First-principles data

formula, symmetry, measured, method, V/N [Å³ per atom]
FeSi-type OsSi, P213, volume = 13.22 Å³/atom (diffraction), rVV10, 14
HfAu, P4/nmm, -, revPBE, 20
alpha-cuprous thiocyanate, -, volume = 16.53 Å³/atom (diffraction), DFT-LDA, 15
zircon-type ytterbium(III) phosphate, -, volume = 11.52 Å³/atom (diffraction), SCAN, 11
monoclinic hexaindium heptasulfide, P2₁/m, volume = 22.86 Å³/atom (diffraction), vdW-DF2, 26
cubic Laves phase LuAl₂, Fd3̄m, -, rVV10, 19
CsCl-type HoRh, -, volume = 19.44 Å³/atom (diffraction), DFT-LDA, 18
rock-salt YbSe, Fm-3m, volume = 22.67 Å³/atom (diffraction), r2SCAN0, 26
monoclinic bismuth manganese trioxide, C2/c, -, r2SCAN+D4, 12
PdSn2, I41/acd, volume = 21.37 Å³/atom (diffraction), optB88-vdW, 23
GaNb4S8, F-43m, "volume = 19.14 Å³/atom (293 K, diffraction)", GGA-PBEsol, 19
filled skutterudite CeFe₄P₁₂, Im3̄, -, r2SCAN-L, 14
orthorhombic ytterbium dichloride, Pbca, volume = 25.61 Å³/atom (diffraction), vdW-DF3-opt2, 24
Cu3SbSe3, Pnma, volume = 20.70 Å³/atom (diffraction), vdW-DF-cx, 20
orthorhombic germanium(II) sulfide, Pnma, volume = 20.54 Å³/atom (diffraction), rev-vdW-DF2, 21
HgSO4, Pmn21, volume = 12.65 Å³/atom (diffraction), r2SCAN+D3, 13